Simulation summary

According to r²SCAN+rVV10, 1T-tantalum diselenide (uniaxial strain ∥ [11-20]: +1.6%) has a mean atomic volume of 22.4 Å^3/atom. In experiments on unstrained TaSe2 (P63/mmc), the volume is 21.58 Å³/atom (diffraction). According to AM05, CaZrPd<sub>2</sub> in P4/mmm has a mean atomic volume of 20.1 Å^3/atom. According to MACE-MPA-0+D3(BJ) (machine-learned potential), Ge<sub>3</sub>Ga<sub>3</sub>Sb<sub>3</sub>SeS<sub>2</sub> in P31m has a mean atomic volume of 26.5 Å^3/atom. According to DFT (PBEsol), BeZnSe<sub>2</sub> in R3m (uniaxial strain ∥ [0001]: +1%) has a mean atomic volume of 19.7 Å^3/atom. According to DFT (PBEsol), SrCdSi in P6<sub>3</sub>/mmc has a mean atomic volume of 25.5 Å^3/atom. According to DFT (PBEsol), MgGa<sub>5</sub> in R32 has a mean atomic volume of 18.0 Å^3/atom. At the DFT (r2SCAN) level, In<sub>3</sub>AlSb<sub>2</sub>As<sub>2</sub> in R3m (biaxial ε<sub>∥</sub> = +2.4%, (0001) plane) shows a mean atomic volume of 31.3 Å^3/atom. At the r²SCAN+SOC level, TaTiMo2P4 in Pmm2 shows a mean atomic volume of 14.9 Å^3/atom. At the PET-OMat-S (machine-learned potential) level, ordered Sn<sub>0.125</sub>Si<sub>0.875</sub> in Cm (biaxial ε<sub>∥</sub> = +0.8%, (001) plane) shows a mean atomic volume of 22.3 Å^3/atom. According to DFT (PBEsol), K<sub>6</sub>B<sub>2</sub>Sb<sub>3</sub>As in P1 has a mean atomic volume of 34.3 Å^3/atom. According to DFT (r2SCAN), Ca<sub>2</sub>Mg<sub>2</sub>AsSe<sub>2</sub>Cl in Imm2 has a mean atomic volume of 23.6 Å^3/atom. At the HISS level, NbNi<sub>2</sub>Ga in Immm shows a mean atomic volume of 12.9 Å^3/atom. At the DFT (PBEsol) level, Cs<sub>2</sub>Sb<sub>2</sub>STe<sub>2</sub>Se in P1 shows a mean atomic volume of 40.6 Å^3/atom. According to HSEsol+SOC, CsKO<sub>2</sub>Cl in Cm has a mean atomic volume of 26.5 Å^3/atom. At the DFT (r2SCAN) level, LiCaAs in P6<sub>3</sub>/mmc shows a mean atomic volume of 20.7 Å^3/atom. At the DFT (r2SCAN) level, RuIn<sub>2</sub> in Fddd shows a mean atomic volume of 18.4 Å^3/atom. At the PET-OMat-S (machine-learned potential) level, LaPdCuZn in R3m (biaxial ε<sub>∥</sub> = -3.6%, (11-20) plane) shows a mean atomic volume of 19.6 Å^3/atom. According to PET-OMat-S (machine-learned potential), Y2InP in C2/m has a mean atomic volume of 26.3 Å^3/atom. According to DFT (PBEsol), Ba<sub>3</sub>Sb<sub>2</sub>O<sub>8</sub> in R-3m (biaxial ε<sub>∥</sub> = +1.2%, (0001) plane) has a mean atomic volume of 17.5 Å^3/atom. At the HSEsol level, NiPt<sub>3</sub>Cu<sub>8</sub> in P-3m1 shows a mean atomic volume of 12.4 Å^3/atom. At the DFT (r2SCAN) level, WTi<sub>3</sub>Si<sub>3</sub>Ge in Pm shows a mean atomic volume of 15.0 Å^3/atom. According to PET-MAD-S 1.6 (machine-learned potential), K<sub>2</sub>SnHfSe<sub>4</sub> in P2/m has a mean atomic volume of 28.1 Å^3/atom. At the optB88-vdW level, Li2PtH6 in Fm-3m (+3.6% biaxial strain in the (001) plane) shows a mean atomic volume of 8.8 Å^3/atom. At the EAM (force field) level, MgTi5 in P-6m2 (at 15 GPa) shows a mean atomic volume of 16.4 Å^3/atom.